crystal	symmetry	system	method	remark	result	experiment
NaCl-type RbH	-	-	LDA	-	calculated smallest direct gap 2.430 eV	band gap 4.91 eV (powder, optical transmission)
(010)-oriented In3PAsSb surface	#8	6.6 Å slab	r²SCAN	-	surface energy 0.58 J/m²	-
beta-Si3N4	-	carbon-on-nitrogen substitution (C_N) (site 2 of 2), site fraction 1/16	GGA-PBE	doubtful: it includes the strain energy of another functional's geometry	substitution energy 3.23 eV	-
(100)-oriented Ga3As2Sb surface	#119	10.3 Å slab	r²SCAN	-	electron affinity 4.07 eV	-
InScN2	#12	-	GGA-PBEsol	-	formation energy -0.90 eV per atom	-
(11-20)-oriented Ba2PCl surface	#166	4.6 Å slab	GGA-PBE	-	calculated smallest direct gap 1.975 eV	-
Hf2S3Se	#8	sheet, 1L	PBE0@PBE	-	ionization energy 6.91 eV	-
orthorhombic PtSi	Pnma	(100) surface, 5.7 Å film	GGA-PBE	-	calculated band gap 0.00 eV	bulk PtSi (B31, Pnma): band gap 0 eV (a metal, no gap)
(100)-oriented MoHfO5 surface	#31	5.7 Å slab	GGA-PBEsol	-	calculated band gap 2.33 eV	-
(11-20)-oriented hexagonal LiO surface	#194	7.9 Å slab	r²SCAN	-	ionization energy 4.84 eV	-
Ti3NbCN3	R3m	(11-20) surface, 7.6 Å film	GGA-PBEsol	-	density of states within about 0.2 eV of the Fermi level 0.498 states/eV per atom	-
Mo3WSe2Te6	#156	bismuth-on-molybdenum substitution (Bi_Mo) (site 1 of 3), site fraction 1/9	LDA	doubtful	net spin moment of the cell 0.004 μB; largest spin moment on one atom 0.002 μB	-
Al2Cu3	-	(001) film, approximately 10 Å in thickness, {103}-oriented in the parent tetragonal frame, cobalt in place of the outermost aluminum	GGA-PBEsol	doubtful	height between the outermost atoms 8.095 Å	-
Cd2MnS3	Imm2	-	GGA-PBEsol	-	volume 23.3 Å³ per atom	-
Ag5Li2	#12	-	GGA-PBEsol	-	density of states within about 0.2 eV of the Fermi level 0.275 states/eV per atom	-
Al9AuCoCa	#187	-	GGA-PBE	-	density of states within about 0.4 eV of the Fermi level 0.340 states/eV per atom	-
SiGeC2	#115	boron-on-carbon substitution (B_C) (next to 4 Si), site fraction 1/16	LDA	doubtful	net spin moment of the cell 0.000 μB; largest spin moment on one atom 0.000 μB	-
Ga3PAsSb	#156	-	MACE-MPA-0 (machine-learned potential)	-	shear modulus (Hill average) 30.26 GPa; Young's modulus (Hill average) 77.48 GPa; elastic constant C11 102.6 GPa; elastic constant C12 38.19 GPa; elastic constant C13 32.27 GPa; elastic constant C33 119.1 GPa	-
Fe3Co3LiGe4	#160	-	PET-OMat-S (machine-learned potential)	-	formation energy -0.18 eV per atom	-
cubic AlAs	-	cadmium-on-aluminum substitution (Cd_Al), site fraction 1/27	WC	doubtful: it includes the strain energy of another functional's geometry	substitution energy 1.62 eV	-
NbTaZr2N4	#25	bismuth-on-niobium substitution (Bi_Nb), site fraction 1/4	GGA-PBEsol	-	density of states within about 0.4 eV of the Fermi level 0.340 states/eV per atom	-
arsenopyrite-type RuSbTe	P21/c	(001) surface, 6.1 Å film	HSE	doubtful: the step to a band edge, which was taken from another method's bands, may not hold here	electron affinity 4.86 eV	-
LiScBi2O7	C2	-	WC	-	calculated widest gap near the Fermi level 2.358 eV; calculated gap between filled and empty levels 0.773 eV	-
orthorhombic Sb2Se3	#62	sheet, 1L	TPSS	-	ionization energy 5.24 eV	Sb2Se3 (orthorhombic, Pbnm setting, Pnma): ionisation energy 5.13 eV ((100) face, XPS valence band edge and secondary electron cut-off)